formula  symmetry  system  observed  method  mean atomic volume [A^3/atom]
pyrite-type GeN2  Pa-3  -1% uniaxial strain along [111]  -  PET-MAD-S 1.6 (machine-learned potential)  8.5
orthorhombic TiZr2C2  Immm  -  -  DFT (r2SCAN)  14.4
tetragonal Cs2VF2I4  I4/mmm  -  -  BEEF-vdW  42.9
monoclinic CaTiP2O8  C2/m  +2.4% isotropic strain within the (100) plane  -  DFT (r2SCAN)  12.6
tetragonal BeCu2HfTe4  I-4  -  -  PET-MAD-S 1.6 (machine-learned potential)  27.1
SnSi7C2  Cm  +1.6% biaxial strain in the (001) plane  -  DFT (r2SCAN)  17.4
orthorhombic NaMnSnO4  Cmcm  -  -  PBE+U  13.2
trigonal TiTaNbN3  P3m1  P = 9 GPa  -  LAK  10.4
orthorhombic Sr2Ba2SiGe  Imma  -  -  MACE-MPA-0 (machine-learned potential)  37.9
trigonal Ba5V5O14  P-3m1  P = 8 GPa  -  DFT (r2SCAN)  13.6
TaN  P63/mmc  -  TaN (P6/mmm): volume = 11.28 Å³/atom (diffraction)  r2SCAN-L  10.8
tetragonal Zr2GeSbTe2  P-4m2  -  -  r2SCAN+D3(BJ)  23.0